monoclinic SnSSe (Pm, monoclinic); DFT (LDA); calculated E_g^dir: 0.728 eV
Al2O3 (aluminium oxide), slab model of the (0001) surface, about 9 Å thick, with In for the outermost Al; DFT-HSE06; calculated E_g^dir: 3.454 eV
trigonal CdMgTe2 (P3m1, trigonal), (11-20) surface, 6.9 Å film; DFT-PBEsol; calculated E_g^dir: 2.188 eV
zinc-blende indium monoantimonide (F-43m, cubic), (110) surface, 18.8 Å film; DFT-PBE; calculated E_g^dir: 0.250 eV [experiment: bulk InSb (F-43m): band gap = 0.16 eV]
M'-type yttrium orthotantalate, (010) surface, 5.5 Å film; HSE06@PBE; calculated E_g^dir: 6.574 eV [experiment: bulk YTaO4 (C2/c): band gap = 5.0 eV (transmittance)]
ε-indium(II) selenide, nanosheet, 1 layer; DFT (LDA); calculated E_g^dir: 1.609 eV [experiment: InSe (P-6m2): optical gap = 1.9 eV (film, 2 layers, 300 K, photoluminescence)]
GaAl3PAs3 (R3m), (11-20) surface, 8.0 Å film; DFT-PBE; calculated E_g^dir: 1.500 eV
thallium indium sulfide-II; DFT-r2SCAN; calculated E_g^dir: 1.579 eV [experiment: TlInS2 (monoclinic layered, C2/c): smallest direct gap = 2.28 eV (300 K, optical measurements)]
trigonal Ge2SbAuTe5 (P3m1, trigonal), (11-20) surface, 4.3 Å film; DFT-PBE; calculated E_g^dir: 0.414 eV
monoclinic Mo2S3Se (P2/m, monoclinic), nanosheet, 1 layer; DFT (LDA); calculated E_g^dir: 1.725 eV
β-gallium monoselenide (P63/mmc, hexagonal), nanosheet, 4 layers; DFT (LDA); calculated E_g^dir: 1.013 eV [experiment: bulk GaSe (P63/mmc): smallest direct gap = 1.97 eV (powder, diffuse reflectance)]
Mg2Zn2S3Se (P3m1), (11-20) surface, 3.9 Å film; optB88-vdW; calculated E_g^dir: 3.430 eV